DFT results

formula & symmetry & case & theory & remark & result & experiment \\
\hline
Co$_4$Ir$_2$MoTa & #38 & - & SevenNet-0 (machine-learned potential) & - & volume per atom 13 Å³/atom & - \\
NiRhTaZn & #119 & - & PET-OMat-S (machine-learned potential) & without LO-TO splitting & maximum zone-center phonon frequency (no LO-TO splitting) 212 cm-1 & - \\
Hf3PdCoAuAl3 & #174 & - & LDA & doubtful: it includes the strain energy of another functional's geometry & formation enthalpy -0.7 eV/atom & - \\
triple perovskite barium nickel niobate & - & -2.25% uniaxial strain along [11-20], other dimensions held & PBEsol & - & total magnetic moment per atom 0.1 Bohr magnetons per atom & unstrained Ba3NiNb2O9 (P-3m1): saturation moment per atom 0.1467 μB (polycrystal, in a saturating field, 1.4 K, high-field DC magnetization) \\
NbS$_6$VW & #8 & - & r2SCAN+D3(BJ) & doubtful: it includes the strain energy of another functional's geometry & formation enthalpy -1.1 eV/atom & - \\
CrLaN$_2$ & #152 & - & r²SCAN & - & volume per atom 14 Å³/atom & - \\
Ag$_2$Ni$_2$W & #12 & -3% biaxial strain in the (001) plane & r²SCAN & - & volume per atom 14 Å³/atom & - \\
NScSn & #187 & - & r²SCAN & - & density of electronic states g(E) within roughly 0.2 eV on either side of the Fermi level 0.247 states/eV per atom & - \\
AgCu$_3$Te$_4$Ti & #23 & -2.4% biaxial strain in the (001) plane, other dimensions held & r²SCAN & doubtful & directionally averaged hole effective mass (harmonic mean) 0.998 m₀ & - \\
F$_3$HLi$_4$ & #221 & -0.75% uniaxial strain along [111] & HSE06 & - & calculated energy band gap 8.7 eV & - \\
Hf$_2$PtSe$_6$ & #148 & - & r2SCAN+D3(BJ) & - & volume per atom 24 Å³/atom & - \\
Ni$_5$Pt$_7$ & #25 & - & rev-vdW-DF2 & - & total magnetic moment per atom 0.4 Bohr magnetons per atom & - \\